First-principles data

At the MS0 level, the (100) surface of Ca2Au2Zn (P4/mbm) (3.7-Å-thick slab) shows a work function of 2.79 eV.
According to HSE06+D3, Sb2SeTe2 (P-1) has a calculated band gap of 0.42 eV. When Sb2SeTe2 (R-3m) is measured, the band gap is 0.34 eV (296 K, optical transmission).
At the MACE-MPA-0 (machine-learned potential) level, Ta2NbCo2Cu (I4/mmm) shows a polycrystalline shear wave velocity of 2.036 km/s and a Debye characteristic temperature from elastic data of 280.4 K.
At the PBEsol level, BeO (beryllium monoxide) (P6_3/m) shows a calculated minimum direct band gap of 6.470 eV. Experiment gives BeO (P63mc) a band gap of 10.4 eV.
According to PBEsol, ScCoGe (P-62m) (remark: without LO-TO splitting) has a highest-frequency Γ mode without LO–TO splitting of 313 cm-1.
According to r²SCAN+SOC, neutral antisite calcium on the barium sublattice (4-fold site) in Ba3CaMg (Cmcm) (30-atom cell, chemical potentials of the pure elements) (remark: doubtful: it includes the strain energy of another functional's geometry) has a defect formation enthalpy ΔH_f of 0.01 eV.
At the r2SCAN level, ScIr6Si4 (P-6m2) shows a unit-cell edge length a of 6.988 angstrom and a cell length c of 3.761 angstrom.
At the HSE06 level, the (11-20) surface of Sr3Ni3Ga4 (R3m) (5.1-Å-thick slab) shows a work function of 3.05 eV.
At the r²SCAN-L level, phosphorus on the arsenic site in InAsS (P2_1/m) (substituted fraction x = 1/8) (remark: doubtful: it includes the strain energy of another functional's geometry) shows an energy of substitution of 0.20 eV.
At the r2SCAN level, iridium on the aluminum site in zinc-blende aluminum monophosphide (substituted fraction x = 1/27) (remark: doubtful) shows an energy of substitution of 2.58 eV.
At the PBEsol level, Zr4IrGa (I422) shows an average volume per atom of 19.4 Å³ per atom.
At the PET-OMat-S (machine-learned potential) level, Sn substituting for Al in CoPtNiAl (Cm) (1 in 9) shows an energy of substitution of 1.83 eV.
At the HSE06 level, the (010) surface of RuB (ruthenium monoboride) (Immm) (12.3-Å-thick slab) (remark: doubtful: it includes the strain energy of another functional's geometry) shows a surface energy per unit area of 3.42 J/m2.
According to HSE06, orthorhombic perovskite YGaO3 has an average volume per atom of 10.9 Å³ per atom.
At the r2SCAN level, the (110) surface of CaAuIn2 (Cmcm) (8.4-Å-thick slab) shows an average nearest-neighbor distance of 2.841 angstrom, a separation of the film's two opposite outermost atomic planes of 7.391 angstrom and a smallest interatomic separation of 2.759 angstrom.
According to optB88-vdW, indium on the tin site (site 4 of 8) in AuCuSn2 (P3m1) (substituted fraction x = 1/24) has a N(E) within ~0.4 eV of E_F of 0.343 states/eV per atom.
According to HSE06, the (100) surface of MgHg2Zn2Te5 (I-4m2) (6.7 Å film) has a surface energy per unit area of 0.24 J/m2.
At the MACE-MPA-0 (machine-learned potential) level, a neutral Hf vacancy in HfZr2N (Cmc21) (32-atom cell, from the pure elements) shows a defect formation enthalpy ΔH_f of 3.21 eV.
At the vdW-DF3-opt2 level, a (110)-oriented film of MgSc3In2 (t ≈ 8 Å, outermost In atoms replaced with Al) shows a N(E) within ~0.2 eV of E_F of 1.309 states/eV per atom.
According to r2SCAN, carbon on the phosphorus site (site 3 of 4) in Ga2AlP2As (P3m1) (substituted fraction x = 1/12) has a unit-cell edge length a of 3.877 angstrom, a cell length c of 18.98 angstrom, an average bond length at the dopant site (4 nearest neighbors) of 2.044 angstrom and a ΔV_atom/V_atom of -2.483 %.
According to PBEsol, a neutral vacant barium site in Ba2Ag6As5 (I4/mmm) (26-atom cell, chemical potentials of the pure elements) has a defect formation enthalpy ΔH_f of 3.56 eV.
According to SevenNet-l3i5 (machine-learned potential), Zr2Ag4Zn3 (Fmmm) has an enthalpy of formation of -0.15 eV per atom.
According to PBEsol, Li5CaZn5Sn (Cm) has a N(E) within ~0.4 eV of E_F of 0.361 states/eV per atom.
At the vdW-DF-cx level, As5P (Aem2) shows a calculated energy gap between occupied and unoccupied states of 0.000 eV.
According to PET-MAD-S 1.6 (machine-learned potential), the (100) surface of Zn7Al (I4/mmm) (3.9-Å-thick slab) has a surface energy per unit area of 1.00 J/m2.
According to LDA, the (100) surface of HgZn4Te5 (Imm2) (6.5-Å-thick slab) has a calculated minimum direct band gap of 1.717 eV.
At the HSE06 level, the (10-10) surface of Sc3NiAl5 (P-62m) (17.3-Å-thick slab) shows a calculated band gap of 0.00 eV.
At the PBEsol level, the (100) surface of Pt2AgB (P2_1/m) (11.2-Å-thick slab) shows a N(E) within ~0.2 eV of E_F of 0.331 states/eV per atom.
According to PET-OMat-S (machine-learned potential), the (0001) surface of Ni2AgIn2 (P-3m1) (10.4-Å-thick slab) has a surface energy per unit area of 0.88 J/m2.
According to GAM, Ca5Pd4Ag (P4/mmm) has a N(E) within ~0.2 eV of E_F of 0.389 states/eV per atom.
According to rev-vdW-DF2, Ti3Se2S3Te (P1) has a N(E) within ~0.4 eV of E_F of 0.382 states/eV per atom and an energy of mixing ΔE_mix (reference states: Ti3S5Te and Ti3Se5Te, both in space group P31m) of -0.962 meV atom⁻¹.
At the HSE06 level, Zr4CN2O (Cmmm) shows a longitudinal sound velocity v_l (polycrystalline) of 7.810 km/s, a polycrystalline shear wave velocity of 4.536 km/s and a Debye characteristic temperature from elastic data of 651.2 K.